With DFT (PBE), we obtain for Ni2TlSe2 in I4/mmm a volume of 20.6 Å³ per atom. As measured, it has a volume of 20.28 Å³/atom (diffraction).
Calculations on CoNi3Si8 in R-3m (uniaxial strain ∥ [100]: -1%) with DFT-LDA yield a volume of 12.6 Å³ per atom.
Calculations on Al5PAs4 in R3m ((0001) biaxial strain, ε = -1%) with vdW-DF-cx yield a volume of 22.5 Å³ per atom.
Calculations on SnSi4 in R3m ((0001) biaxial strain, ε = +2.4%) with r²SCAN+SOC yield a volume of 23.7 Å³ per atom.
With DFT (PBEsol), we obtain for HfCrSb2 in P-3m1 ((0001) biaxial strain, ε = +2%) a volume of 21.9 Å³ per atom.
With DFT (PBE), we obtain for HfZrNbN3 in Imm2 ((001) biaxial strain, ε = -0.8%) a volume of 11.4 Å³ per atom.
Calculations on titanium nitride (TiN) (uniaxial strain ∥ [001]: +2%) with DFT-LDA yield a volume of 9.2 Å³ per atom. When unstrained TiN (Fm-3m) is measured, the volume is 9.49 Å³/atom (diffraction).
With PET-OMat-S+D3(BJ) (machine-learned potential), we obtain for ScGa2Al2N5 in P1 a volume of 9.4 Å³ per atom.